Calculated properties

When tetragonal MnO (I-4m2) is calculated with r2SCAN, the mean atomic volume is 12.8 Å³ per atom. As measured, MnO (Fm-3m) has a volume of 10.98 Å³/atom (diffraction).